Calculations on monoclinic ordered Zr0.8Ti0.2O (C2/m, #12) with GGA-PBEsol (remark: doubtful: the average over energy may be far from the value at the Fermi level itself, and can even change the other way) yield a density of states within about 0.4 eV of the Fermi level of 0.392 states/eV per atom.
With mBEEF, we obtain for an orthorhombic RuWO5(100) slab (Pmma, #51) (7.7 Å film) (remark: doubtful: it includes the strain energy of another functional's geometry) a surface energy of 0.80 J/m2.
Calculations on rhombohedral lanthanum gallate (R-3c, #167) with HSE yield a calculated widest gap near the Fermi level of 5.472 eV and a calculated gap between filled and empty levels of 5.472 eV. In experiments on LaGaO3 (Pnma), the band gap is 4.4 eV.
With SG4, we obtain for InTe (Fm-3m) a density of states within about 0.4 eV of the Fermi level of 0.430 states/eV per atom.
With r²SCAN, we obtain for orthorhombic ordered MgSe0.1S0.1Te0.8 (C222, #21) an energy of formation of -1.14 eV/atom.
Calculations on triclinic ordered Ta1.5Nb0.5SnO6 (P1, #1) with MACE-MPA-0 (machine-learned potential) yield a volume of 13.5 Å³/atom.
With HSE, we obtain for Ga on the Cu site in LTO lanthanum cuprate (1 in 4) a density of states within about 0.4 eV of the Fermi level of 0.040 states/eV per atom.
Calculations on a neutral Si self-interstitial in tetragonal Si5C3 (I-42m, #121) (32-atom cell) with WC yield a calculated gap between filled and empty levels of 0.000 eV.